DFT results

AcAl11GeO17N2 (Cmc21, #36) was studied in r²SCAN, where its cell volume per atom equals 9 Å3/atom.

CeTh2O6 (P-3m1, #164) was studied in r²SCAN, where its cell volume per atom equals 14 Å3/atom.

potassium dihydrogen vanadate (P212121, #19) was studied in r²SCAN, where its cell volume per atom equals 13 Å3/atom.

Within r2SCAN+rVV10, PbBiReO7 (R-3) is found to have a cell volume per atom of 16 Å3/atom.

Within r²SCAN, thorium oxyselenide (P4/nmm, #129) is found to have a cell volume per atom of 19 Å3/atom. Experimentally, it has a volume of 18.88 Å³/atom (100 K, diffraction).

Li5HO2 (Imm2) was studied in r²SCAN, where its cell volume per atom equals 9 Å3/atom.

Within r²SCAN, Ni2Cu3Al6 (P-3m1, #164) is found to have a cell volume per atom of 13 Å3/atom.

Li2CaCu3 (P6/mmm, #191) was studied in r²SCAN, where its cell volume per atom equals 16 Å3/atom.

Within r²SCAN, LiCuSe (P4/nmm, #129) is found to have a cell volume per atom of 16 Å3/atom.

SmPt3Si (P4mm, #99) was studied in r²SCAN, where its cell volume per atom equals 18 Å3/atom.

LuYO2S (P3m1, #156) was studied in r²SCAN, where its cell volume per atom equals 16 Å3/atom.

Within GGA-PBE, copper antimony disulfide (C2/m, #12) is found to have a cell volume per atom of 22 Å3/atom. As measured, CuSbS2 (Pnma) has a volume of 20.69 Å³/atom (diffraction).

Within r2SCAN+rVV10, BiTh3O5 (P4/nmm) is found to have a cell volume per atom of 17 Å3/atom.

LaPt3S4 (C2/m, #12) was studied in r2SCAN+rVV10, where its cell volume per atom equals 19 Å3/atom.

Within r²SCAN, CsNa3BaO3 (Imm2) is found to have a cell volume per atom of 19 Å3/atom.

RaAgAs (P4/nmm, #129) was studied in r2SCAN+rVV10, where its cell volume per atom equals 29 Å3/atom.